First-principles data

crystal, symmetry, case, measured, theory, remark, result
HgSnS2, P63mc, -, -, LDA, without LO-TO splitting, ω_max(Γ) 338 cm^-1
PdAu₂Zn₂, R3̄m, external pressure of 1.5 GPa, -, HSE06, -, electronic density of states near the Fermi level (within about 0.2 eV) 0.186 states/eV per atom
AgNi₂InSb, P3m1, -, -, PBEsol, without LO-TO splitting, ω_max(Γ) 241 cm^-1
CsLaSe2O8, P-3m1, -, -, MACE-MPA-0 (machine-learned potential), -, bulk modulus B0 25 GPa
BaCaSb2N2, P-4m2, -, -, r2SCAN, -, "calculated density 5.639 g/cm³; average distance from each atom to its closest neighbor 2.399 angstrom; a-axis lattice constant 4.218 angstrom; c-axis length 7.429 angstrom; ⟨dNN⟩ (Sb site, 2-fold coordination) 2.180 angstrom"
NiAs-type IrSn, -, +1.5% (112̄0) biaxial strain, -, r2SCAN, -, calculated band gap 0.00 eV
GeS, P3m1, -, GeS (Pnma): volume = 20.48 Å³/atom (diffraction), r2SCAN+rVV10, -, atomic volume 23.6 A^3/atom
AlSiTe₃, C2/m, +1.5% (001) biaxial strain, -, r2SCAN+rVV10, -, calculated smallest valence-to-conduction band gap at the same k-point 1.484 eV
NbTi2C2N, P3m1, -, -, r2SCAN, -, product of resistivity and electron mean free path along the c direction 15.70 10⁻¹⁶ Ω m²
CaF₂, Fm3̄m, under +1.12% shear between [001] and [110], -, r2SCAN, -, energy relative to the unstrained structure 0.186 meV per atom; shear stress τ 0.394 GPa
SrCo₂Ge₂, I4/mmm, cell parameters taken from SrRu₂Ge₂, -, HSE06, -, electronic density of states near the Fermi level (within about 0.2 eV) 0.411 states/eV per atom; near-EF spin polarization -31.66 %; max. atomic spin moment ms 2.208 μB
TaMoW₃, I4mm, -, -, PBEsol, -, minimum optical phonon frequency ω_min at the Γ point (imaginary modes negative) 105.1 cm^-1; ab-plane electron-phonon resistivity at 300 K 4.096 uOhm cm; phonon-limited electrical resistivity ρc at 300 K 4.824 uOhm cm; electron-phonon coupling parameter 0.163; electron mean free path (EMFP) at 300 K 28.78 nm